DFT results

In2AlSb3 [Cmc21] by HSE06 → theoretical minimum direct band gap 0.908 eV
LaPtAsO6 [P312], in the LaPtSbO6 lattice by HISS → theoretical minimum direct band gap 4.904 eV
KAgZn3O4 [Cm] by r2SCAN (remark: without LO-TO splitting) → highest-frequency Γ mode without LO–TO splitting 603 cm⁻¹
ZrV3B8 [P6/mmm] by PBEsol (remark: without LO-TO splitting) → highest-frequency Γ mode without LO–TO splitting 888 cm⁻¹
orthorhombic AgAlO2 by DD-RSH-CAM → theoretical energy band gap 4.0 eV; vs experiment: band gap = 2.95 eV (powder)
SrAuCuSi2 [I-4m2], -1.6% uniaxial strain along [001] by HSE06 → atomic volume 19 Å³ per atom
MgCo3Al2 [P4/mmm] by AM05 → atomic volume 12 Å³ per atom
Cs3LaLu2S6 [Cm] by r2SCAN → average nearest-neighbor distance at the 6-coordinate Lu site 2.733 Å
Cs2NaGaI4 [P2/m] by PET-OMat-S (machine-learned potential) → atomic volume 47 Å³ per atom
AuIrO2 [P63/mmc] by HSE06 (remark: without LO-TO splitting) → highest-frequency Γ mode without LO–TO splitting 670 cm⁻¹
Mg2Rh3In [Cmmm], -2.25% uniaxial strain parallel to [100] by r2SCAN → distance from rhodium to the furthest atom in its first coordination sphere 2.742 Å, average strain perpendicular to the loading direction 0.675 %
ScAgSSe [R-3m] by PBEsol → atomic volume 20 Å³ per atom
CuGa3As2Te2 [P-4m2], biaxially strained by +1% in the (110) plane by evGW0@r2SCAN → theoretical minimum direct band gap 0.632 eV
LiNbO3-type ZnTiO3 [R3c], -4.5% strain along [0001], no Poisson relaxation by r2SCAN → strain energy Es 18.81 meV atom⁻¹, tension-positive uniaxial stress -13.52 GPa
La2YFe3Si6 [C2/m] by MS0 → theoretical energy band gap 0.0 eV
L12 Fe3Ge, -3% strain along [111], no Poisson relaxation by PBEsol (remark: doubtful) → strain energy Es 12.76 meV atom⁻¹
La2Au [Fm-3m] by LDA → formation energy from the elements -0.4 eV/atom
Fe4GaZn [P-1] by HSE06 → magnetization M 1.8 μB per atom
Y4P3Se [I4/mmm] by PBEsol → electron-phonon resistivity at 300 K 16 micro-ohm cm
TaV2S5Se [P3m1] by LDA → theoretical energy band gap 0.0 eV
BaCaOS [P63mc] by PBEsol → formation energy from the elements -2.4 eV/atom
Sr8CoIrAu2 [I4/mmm] by SevenNet-0 (machine-learned potential) → atomic volume 36 Å³ per atom
Au2HgSnSeTe3 [Cm] by AM05 → atomic volume 31 Å³ per atom
Mg3BN3 [P4/mmm], under +2.4% shear between [110] and [001] by r2SCAN (remark: without LO-TO splitting) → highest-frequency Γ mode without LO–TO splitting 1777 cm⁻¹
antiperovskite Sc3InN [Pm-3m], -2.4% uniaxial strain along [110] by LDA → theoretical energy band gap 0.0 eV
Y3ScO6 [R-3] by r2SCAN+D3(BJ) → wavenumber of the lowest-lying optical phonon at the Brillouin zone centre (negative if imaginary) 107.6 cm⁻¹, direction-averaged optical dielectric constant 3.861, directionally averaged long-wavelength refractive index 1.965, optical birefringence (extraordinary minus ordinary) -0.019
Ti2S [P-3m1] by r2SCAN → density 4.380 g cm⁻³, average distance from each atom to its closest neighbor 2.418 Å, lattice parameter a 3.287 Å, c 5.178 Å, average nearest-neighbor distance at the 3-coordinate Ti site 2.418 Å; vs experiment: Ti2S (Pnnm): density = 4.8 g/cm³
CsOsF6 [R-3] by AM05 → atomic volume 20 Å³ per atom
Re2S3Te [Pm] by r2SCAN+D3(BJ) → density 8.324 g cm⁻³, average distance from each atom to its closest neighbor 2.426 Å, lattice parameter a 5.914 Å, unit-cell parameter b 3.110 Å, c 6.652 Å, β (conventional cell) 103.6 degrees
calcium titanate-type MgAl2O4 by PET-OMAD-S (machine-learned potential) → atomic volume 9 Å³ per atom; vs experiment: MgAl2O4 (Fd-3m): volume = 9.45 Å³/atom (diffraction)
Al2WO6 [P-31m] by PBEsol → C13 167.8 GPa, C33 431.5 GPa, C44 218.3 GPa, Poisson's ratio νH in the Hill approximation 0.226, polycrystalline longitudinal sound velocity 8.583 km s⁻¹, aggregate shear-wave velocity VS 5.110 km s⁻¹
TeP2O6F2 [P-3] by r2SCAN+D3(BJ) → electron effective mass 1.19 m_0